With GGA-PBE, we obtain for Ga₄Ca (#139) a resistivity times mean free path, ρλ (along c) of 42.82 10⁻¹⁶ Ω m².
Calculations on PtPdNi2Si4 (Pm) (-2% biaxial strain in the (001) plane) with GGA-PBEsol yield a density of states within about 0.2 eV of the Fermi level of 0.325 states/eV per atom.
Calculations on an ultrathin sheet of ordered W₀.₅Mo₀.₅S₂ (+2% in-plane uniaxial strain perpendicular to the shortest lattice vector) with Stillinger-Weber (force field) (remark: without LO-TO splitting) yield a highest zone-center phonon frequency of 498 cm-1.
Calculations on perovskite potassium trifluorozincate with GGA-PBEsol (remark: doubtful) yield a hole mass (harmonic mean over directions) of 1.130 m_e.
Calculations on orthorhombic LaScO3 (Pnma) with GGA-PBEsol (remark: without LO-TO splitting) yield a highest zone-center phonon frequency of 660 cm-1.
With PET-OMat-S (machine-learned potential), we obtain for diopside (calcium magnesium metasilicate) (#15) (under uniaxial strain of +0.75% in the [010] direction) an energy relative to the unstrained cell of 0.253 meV/atom and a uniaxial stress, positive in tension of 0.964 GPa.
With PBE+D3, we obtain for Ga4SbAs3 (P-43m) (on the lattice of In4SbAs3) a bulk modulus of 18 GPa.
Calculations on aluminum antimonide (#205) with GGA-PBE yield a volume of 27.3 Å³/atom. In the lab, AlSb (F-43m) shows a volume of 28.86 Å³/atom (diffraction).
Calculations on Al₃Ga₄As₇ (#8) (Cm ordering, 48% unlike pairs) with GFN1-xTB (tight binding) yield a shear modulus (Hill average) of 29.05 GPa, a Young's modulus (Hill average) of 75.16 GPa, a Poisson's ratio (Hill average) of 0.294, a Vickers hardness (empirical estimate) of 4.386 GPa, a longitudinal speed of sound in a polycrystal of 4.668 km/s and a transverse speed of sound in a polycrystal of 2.523 km/s.
With GGA-PBE, we obtain for Ca2AuN (Fm-3m) (at 7.5 GPa) a volume of 17.8 Å³/atom. In the lab, Ca2AuN (Cmcm) at ambient pressure shows a volume of 19.89 Å³/atom (diffraction).
Calculations on AuSbSe2 (P3m1) with TPSS (remark: doubtful: it includes the strain energy of another functional's geometry) yield a formation energy of 0.10 eV/atom.
Calculations on Nb₂TaC₃ (#71) with GGA-PBE yield a longest distance from Ta to its first shell of neighbours of 2.238 Å.
With GGA-PBEsol, we obtain for Ga₃In₄P₆As (#8) a volume of 23.4 Å³/atom.
With PBEsol+U, we obtain for IrMoO4 (Cmmm) (remark: not the ground state) a density of states at the Fermi level of 0.234 states/eV per atom, a spin polarisation near the Fermi level of 18.27 % and a largest spin moment on one atom of 1.578 μB.
Calculations on a sheet of BiIn2SbTe6 with HSEsol yield a calculated band gap of 0.37 eV.
Calculations on Zr₅Hf₂N₇ (#12) with PET-OMat-S (machine-learned potential) yield a lowest optical phonon at the zone centre (negative if imaginary) of 101.8 cm⁻¹.
Calculations on lanthanum gallate (#221) with r²SCAN yield a mean electron effective mass of 0.60 m_e.
With GGA-PBE, we obtain for L10 PdCo a net magnetic moment of 1.11 μB/atom. In the lab, PdCo (alloy, Fm-3m) shows a saturation moment per atom of 1.165 μB (magnetic induction).
Calculations on A15 GaMo₃ with r²SCAN yield a density of states within about 0.2 eV of the Fermi level of 0.444 states/eV per atom.
Calculations on Ga₆Fe₆Y (#71) with LDA yield a volume of 13.1 Å³/atom.
Calculations on cadmium diphosphide (#98) with PET-MAD-S 1.6 (machine-learned potential) yield a volume of 22.6 Å³/atom. In experiments on CdP2 (Pna21), the volume is 23.07 Å³/atom (diffraction).
Calculations on AlAuPt₁₀P₂ (#47) with GGA-PBE yield a longest distance from Au to its first shell of neighbours of 2.898 Å.
With GGA-PBEsol, we obtain for a sheet of PtTe2 a calculated band gap of 0.70 eV.
Calculations on Zn5Se2Te3 (R3m) with Stillinger-Weber (force field) yield a lowest optical phonon at the zone centre (negative if imaginary) of 39.55 cm⁻¹.